{"compound": "Ni3Sn4", "space_group": "C2/m", "measured": "shear modulus = 45 GPa, Young's modulus = 135.3 GPa (nanoindentation), Poisson's ratio = 0.33 (monoclinic)", "method": "HSE06+D3", "isotropic shear modulus [GPa]": 62.7, "isotropic Young's modulus [GPa]": 162, "isotropic Poisson's ratio": 0.293, "elastic constant C11 [GPa]": 234, "elastic constant C12 [GPa]": 92.2, "elastic constant C13 [GPa]": 74.1}
{"compound": "alpha-Mn2SiO4", "measured": "shear modulus = 54.6 GPa (olivine, single crystal, 298 K, Hill average of single-crystal constants, resonance), Poisson's ratio = 0.315 (300 K, isotropic aggregate average, from elastic constants)", "method": "r2SCAN0", "isotropic shear modulus [GPa]": 57.6, "isotropic Young's modulus [GPa]": 151, "isotropic Poisson's ratio": 0.314, "elastic constant C11 [GPa]": 174, "elastic constant C12 [GPa]": 96.2, "elastic constant C13 [GPa]": 90.6}
{"compound": "orthorhombic Bi2S3", "measured": "Young's modulus = 41.5 GPa", "method": "OFR2", "isotropic shear modulus [GPa]": 17.7, "isotropic Young's modulus [GPa]": 45.1, "isotropic Poisson's ratio": 0.273, "elastic constant C11 [GPa]": 36.9, "elastic constant C12 [GPa]": 21.2, "elastic constant C13 [GPa]": 16.7}
{"compound": "Ti5Si3", "space_group": "P63/mcm", "measured": "shear modulus = 96 GPa (single crystal, Hill average of elastic constants measured by resonance), Young's modulus = 268 GPa (nanoindentation), Poisson's ratio = 0.22 (hexagonal D88 (Mn5Si3 type), single crystal, derived from measured single-crystal elastic constants), C11 = 285 GPa (hexagonal Ti5Si3, 298 K), C12 = 106 GPa (single crystal, rectangular parallelepiped resonance), C13 = 53.4 GPa (single crystal, rectangular parallelepiped resonance)", "method": "revPBE+D3", "isotropic shear modulus [GPa]": 111, "isotropic Young's modulus [GPa]": 270, "isotropic Poisson's ratio": 0.218, "elastic constant C11 [GPa]": 325, "elastic constant C12 [GPa]": 126, "elastic constant C13 [GPa]": 58.6}
{"compound": "matlockite-type BaClF", "measured": "C11 = 71.9 GPa (sound velocities), C12 = 28.2 GPa (sound velocities), C13 = 31.9 GPa (sound velocities)", "method": "BLYP", "isotropic shear modulus [GPa]": 16.6, "isotropic Young's modulus [GPa]": 43.5, "isotropic Poisson's ratio": 0.307, "elastic constant C11 [GPa]": 63.5, "elastic constant C12 [GPa]": 20.3, "elastic constant C13 [GPa]": 29.5}
{"compound": "zinc-blende AlP", "method": "PBE0", "isotropic shear modulus [GPa]": 51.3, "isotropic Young's modulus [GPa]": 130, "isotropic Poisson's ratio": 0.262, "elastic constant C11 [GPa]": 138, "elastic constant C12 [GPa]": 67.4, "elastic constant C13 [GPa]": 67.4}
{"compound": "tetragonal LiYF4", "measured": "shear modulus = 35 GPa (Voigt average of ultrasonic elastic constants), Young's modulus = 75 GPa (tetragonal, single crystal, 300 K), Poisson's ratio = 0.32, C11 = 121 GPa (tetragonal, single crystal, 298 K), C12 = 60.9 GPa (tetragonal, single crystal, 298 K), C13 = 52.6 GPa (ultrasonic)", "method": "SCAN", "isotropic shear modulus [GPa]": 34.5, "isotropic Young's modulus [GPa]": 91.6, "isotropic Poisson's ratio": 0.327, "elastic constant C11 [GPa]": 128, "elastic constant C12 [GPa]": 55.9, "elastic constant C13 [GPa]": 66.0}
{"compound": "GaN", "measured": "shear modulus = 121 GPa (wurtzite, single crystal, indentation), Young's modulus = 320 GPa, Poisson's ratio = 0.23 (biaxial strain, survey of literature data, x-ray lattice strain), C11 = 390 GPa (298 K), C12 = 145 GPa (single crystal, 300 K), C13 = 106 GPa (wurtzite)", "method": "HSE06+D3", "isotropic shear modulus [GPa]": 116, "isotropic Young's modulus [GPa]": 295, "isotropic Poisson's ratio": 0.265, "elastic constant C11 [GPa]": 378, "elastic constant C12 [GPa]": 144, "elastic constant C13 [GPa]": 105}